With r2SCAN+D4, we obtain for AlHfTe [P4/nmm] a magnetic moment of 0.00 Bohr magnetons per atom.
With r2SCAN+U, we obtain for CaV2O4 [P-1] a volume per atom of 11.9 Å³ per atom. When CaV2O4 (Pnma) is measured, the volume is 10.54 Å³/atom (diffraction).
Calculations on Y4Te3I [Cmmm, orthorhombic] with r2SCAN+rVV10, from the Fermi surface yield a mean plasma energy ħω_p of 3.40 eV.
Calculations on AcHO [F-43m, cubic] (temperature: 300) with HSE06 yield a BTE-calculated κ_latt in the direction of easiest heat flow at room temperature (DFT-HSE06) of 20.47 W m-1 K-1, an average isotopically pure lattice thermal conductivity at room temperature (BTE, HSE06) of 20.47 W m-1 K-1, a HSE06-BTE ratio of four-phonon to total scattering for heat-conducting modes at room temperature of 6.5 %, a phonon mean free path at 50% cumulative lattice thermal conductivity at room temperature (BTE, HSE06) of 240.5 nm, a lattice contribution to the a-axis thermal conductivity at room temperature (HSE06 + BTE) of 20.47 W m-1 K-1 and a phononic thermal conductivity κph parallel to the crystallographic b axis at room temperature from the BTE at the HSE06 level of 20.47 W m-1 K-1.
Calculations on LiHoMgWN4 [P21/c, monoclinic] with r²SCAN (remark: without LO-TO splitting) yield an ω_max(Γ) of 894 cm^-1.
With HSE06+D3, we obtain for dicesium sulfide [P-3m1, trigonal] a calculated E_gap of 2.87 eV.
With r²SCAN, we obtain for GeSiTe3 (001) [C2, monoclinic] an IP of 5.33 eV.
With r²SCAN, we obtain for Zr6BeB11 [P-62m, hexagonal] a ρ_calc of 5.94 g/cc, a decomposition energy (negative if stable) of -3 meV per atom, an E_coh of 6.90 eV per atom and a total density of states (TDOS) at EF of 0.11 per eV per atom.
Calculations on Sr3Ca3HfSn5O18 [P21/m, monoclinic] with HSE06 yield a magnetic moment of 0.00 Bohr magnetons per atom.
Calculations on Gd5Sc3O12 [I212121] with HSE06, on the structure from r2SCAN yield a clamped-ion dielectric permittivity ε(∞) of 3.84.
Calculations on A15 Ta3Ge (321) with r²SCAN yield a surface energy per unit area of 2.17 J m⁻².
Calculations on the (0001) surface of InGaAl3BiSb4 [R3m] with r2SCAN+rVV10 (remark: may be polar) yield a surface energy per unit area of 0.82 J m⁻².
Calculations on K2Al4SnTe8 [P4] with r²SCAN yield a formation energy of -0.70 eV per atom.
Calculations on GaAl3S6 (010) [Pc, monoclinic] with r²SCAN yield a surface energy per unit area of 0.49 J m⁻².
With r²SCAN, we obtain for ScTi2B6 [P6/mmm, hexagonal] a ρ_calc of 4.22 g/cc, a decomposition energy (negative if stable) of -2 meV per atom, an E_coh of 6.64 eV per atom and a total density of states (TDOS) at EF of 0.18 per eV per atom.
With HSE06, we obtain for vanadium(II) oxide [P63/mmc, hexagonal] a calculated Eg^dir of 3.40 eV, a ρ_calc of 5.65 g/cc and a decomposition energy (negative if stable) of 28 meV per atom. When VO (Fm-3m) is measured, the density is 5.758 g/cm³.
Calculations on MgSe2 [Pnnm, orthorhombic] (temperature: 300) with HSE06 yield a BTE-predicted c-direction phonon thermal conductivity κph at room temperature in HSE06 of 8.36 W m-1 K-1.
Calculations on NiVO2 [P21/m] with r²SCAN yield a magnetic moment of 0.25 Bohr magnetons per atom.
Calculations on tantalum oxide tribromide [P21/m, monoclinic] with r²SCAN yield an incompressibility of 12 GPa.
Calculations on L12 TaCo3 with r²SCAN yield a maximum local moment m_max of 0.84 μB, a spontaneous magnetization of 0.45 T, a magnitude of the spin polarization at the Fermi level of 92 % and an E(lowest non-FM order) − E(FM) of 25 meV per magnetic atom.
Calculations on TaMo [Cmmm, orthorhombic] with Ziman's formula (on r2SCAN's electron-phonon coupling, with PBEsol's spin-orbit correction) yield a relative increase in electron-phonon resistivity with temperature at room temperature in r²SCAN (spin-orbit correction included, if any) of 0.369 % per K.
Calculations on Y3CO [C2] with r²SCAN yield a volume per atom of 18.8 Å³ per atom.
Calculations on NaReO4 [I41/a] with r2SCANh yield a clamped-ion dielectric permittivity ε(∞) of 2.85, a frequency of the lowest Γ-point optical mode of 81 cm^-1 and a max. Gamma-point phonon frequency (incl. LO/TO splitting) of 1013 cm^-1.
Calculations on aluminum orthoarsenate [Cmmm, orthorhombic] with HSEsol yield a volume per atom of 8.7 Å³ per atom. When AlAsO4 (P3121) is measured, the volume is 13.68 Å³/atom (diffraction).